First-principles data

Task: estimate the PET-MAD-S 1.6 (machine-learned potential) result for Zn₃Hg₃Se₂Te₄ in P3m1.
Answer: Hill-averaged shear modulus GH 17.60 GPa, modulus of elasticity (Hill average) 46.68 GPa, C11 67.72 GPa, C12 30.32 GPa, C13 30.77 GPa and C33 86.94 GPa

Q: What does PBEsol give for LaCrGe3 in P63/mmc?
A: The net spin moment is 0.24 Bohr magnetons per atom.
Experiment gives LaCrGe3 (P63/mmc) a saturation moment per atom of 0.25 μB (hexagonal).

Task: estimate the PET-OMat-S (machine-learned potential) result for Fe₇Mn in Cmmm.
Answer: B0 141 GPa

Task: estimate the EAM (force field) result for CoAg2Cu in P-6m2 (+0.5% biaxial strain in the (0001) plane).
Answer: mean atomic volume 14.7 Å^3/atom

Task: estimate the PBE result for ZrNbN₂ in P-6m2 (+1.5% [11-20] uniaxial strain).
Answer: electronic DOS in a window of about ±0.2 eV centered on the Fermi energy 0.412 states/eV per atom, mean magnitude of the group velocity on the Fermi surface 4.128 10⁵ m/s, strain energy 3.333 meV per atom and uniaxial stress (tension positive) 6.196 GPa

Task: estimate the PBEsol result for Ca₃MnReSe₇ in I4mm.
Answer: net spin moment 0.34 Bohr magnetons per atom

Task: estimate the PBEsol result for Cu₄OS in P-43m (remark: doubtful).
Answer: εs 10.8

Q: What does PBE give for BiAs (bismuth arsenide) in P6₃mc?
A: The E_form is 0.09 eV per atom.

Q: What does PBEsol give for TiCrCo2Sb2 in R3m (+1.5% uniaxial strain along [11-20])?
A: The mean atomic volume is 16.2 Å^3/atom.

Q: What does EAM (force field) give for A15 Mo3Pt in Pm-3n?
A: The mean atomic volume is 16.0 Å^3/atom.
In the lab, Mo3Pt (Pm-3n) shows a volume of 15.50 Å³/atom (diffraction).

Q: What does LDA give for PbSiCSn in P3m1 (at p = 1 GPa) (remark: doubtful)?
A: The electronic DOS in a window of about ±0.2 eV centered on the Fermi energy is 0.313 states/eV per atom.

Task: estimate the PBEsol result for CdZn2SeTe2 in Cm.
Answer: mean atomic volume 27.8 Å^3/atom